Q: What does DFT (PBE) give for CdCl2-type I2Ni?
A: The lattice constant a is 3.966 Å and the lattice constant c is 21.671 Å.
As measured, it has a = 3.922, c = 19.808 Å (rhombohedral R-3m layered, 300 K, hexagonal setting, neutron diffraction).

Q: What does vdW-DF2 give for CsLiO4S (space group Pnma)?
A: The lattice constant a is 8.827 Å, the lattice constant b is 5.536 Å and the lattice constant c is 9.691 Å.
Experiment gives it a = 8.82, b = 5.456, c = 9.456 Å (diffraction, on the paper's own axes).